Computed values

Q: What does r2SCAN0 give for YAgS₂ (No. 12)?
A: The calculated band-gap energy is 4.00 eV.

Q: What does r2SCAN0 give for ZrAs₂O₆F₂ (No. 164) (at a pressure of 4 GPa)?
A: The calculated band-gap energy is 6.87 eV.

Task: estimate the DD-PBE0 result for ZrTiO₄ (No. 5) (+3% (001) biaxial strain, out-of-plane dimension fixed).
Answer: calculated band-gap energy 4.89 eV
When unstrained ZrTiO4 (alloy, Pbcn) is measured, the band gap is 3.65 eV (diffuse reflectance at room temperature).

Task: estimate the r²SCAN result for In₂Al₂AsN₃ (No. 156).
Answer: calculated band-gap energy 0.00 eV

Q: What does GGA-PBEsol give for Sc3Pt2In (P4/mmm)?
A: The calculated band-gap energy is 0.00 eV.

Q: What does DD-RSH-CAM give for Cd₃ZnSe₄ (No. 160)?
A: The calculated band-gap energy is 2.09 eV.

Task: estimate the DD-PBE0+SOC result for Pb₂Zn₃Se₃Te₂ (No. 160) (cell parameters taken from Cd₂Zn₃Se₃Te₂).
Answer: calculated band-gap energy 0.81 eV

Task: estimate the HSE06 result for Sc₅Al₃N₈ (No. 47).
Answer: calculated band-gap energy 1.51 eV

Q: What does HSE06 give for Ni₅As (No. 65)?
A: The calculated band-gap energy is 0.00 eV.

Q: What does HSE06+D3(BJ) give for Hf2TiS5Se (Cm) (+3% uniaxial strain along [100])?
A: The calculated band-gap energy is 1.07 eV.

Q: What does LDA give for ilmenite-type MgTiO₃ (+1% biaxial strain parallel to (112̄0))?
A: The calculated band-gap energy is 3.58 eV.
When unstrained MgTiO3 (R-3) is measured, the band gap is 3.7 eV (298 K).

Q: What does PBEsol+D3(BJ) give for hexagonal LiO (P63/mmc) (+0.8% biaxial strain in the (10-10) plane)?
A: The calculated band-gap energy is 2.02 eV.
In the lab, unstrained LiO (P63/mmc) shows an optical gap of 3.0 eV (powder, 295 K, UV/Vis diffuse reflectance).

Q: What does PBEsol+DMFT give for Na₂PdS₂ (No. 71)?
A: The calculated band-gap energy is 1.08 eV.

Q: What does DD-r2SCANH give for InAl2S3 (C2/m)?
A: The calculated band-gap energy is 2.80 eV.

Q: What does B3PW91 give for Li₂Ca₂AsP (No. 115)?
A: The calculated band-gap energy is 2.94 eV.

Task: estimate the OFR2 result for CoPtAl₅ (No. 8).
Answer: calculated band-gap energy 0.00 eV